{"formula": "Rb2BiIO6", "sg": "Fm-3m", "xc": "PBEsol", "volume [Å³/atom]": 15.1}
{"formula": "RuCuO3", "sg": "Pmmm", "xc": "PBEsol", "wavenumber of the lowest-lying optical phonon at the Brillouin zone centre (negative if imaginary) [cm⁻¹]": 96.79}
{"formula": "NbRu5Si4", "sg": "P4/mmm", "xc": "PET-OMat-S (machine-learned potential)", "stiffness matrix element C44 [GPa]": 62.90, "Poisson's ratio νH in the Hill approximation": 0.335, "polycrystalline longitudinal sound velocity [km s⁻¹]": 6.305, "polycrystalline transverse sound velocity [km s⁻¹]": 3.138, "ΘD (elastic) [K]": 442.5}
{"formula": "Sr2CaRuO6", "sg": "I4/m", "xc": "HSE06", "ΔEf [eV atom⁻¹]": -2.16}
{"formula": "MgSiO3 (magnesium metasilicate)", "sg": "R32", "case": "under 4 GPa pressure", "xc": "PBEsol", "volume [Å³/atom]": 8.6, "experiment": "MgSiO3 (Pbca) at ambient pressure: volume 10.39 Å³/atom (diffraction)"}
{"formula": "In2Al3P3As2", "sg": "R3m", "xc": "PBEsol", "ΔEf [eV atom⁻¹]": -0.36}
{"formula": "HfZrB4", "sg": "P6/mmm", "xc": "TM", "volume [Å³/atom]": 9.9}
{"formula": "Sr2In2O5", "sg": "I-42m", "case": "lattice parameters set to Ba2In2O5 values", "xc": "HSE06", "computed lowest direct bandgap [eV]": 2.915}
{"formula": "NbV5Ir2", "sg": "P-4m2", "xc": "r2SCAN+SOC", "N(E) within ~0.4 eV of EF [states/eV per atom]": 0.749, "Nb3Ir–V3Ir mixing energy (Pm-3n endmembers as reference) [meV per atom]": 40.06}
{"formula": "LiInSeS", "sg": "I212121", "xc": "DD-r2SCANH", "computed energy band gap [eV]": 3.54}
{"formula": "CdYZn4", "sg": "P6/mmm", "xc": "MACE-MPA-0 (machine-learned potential)", "remark": "without LO-TO splitting", "highest phonon wavenumber at q = 0 (without LO–TO splitting) [cm⁻¹]": 163}
{"formula": "AuAg2In", "sg": "I4/mmm", "xc": "HSE06", "computed energy band gap [eV]": 0.00}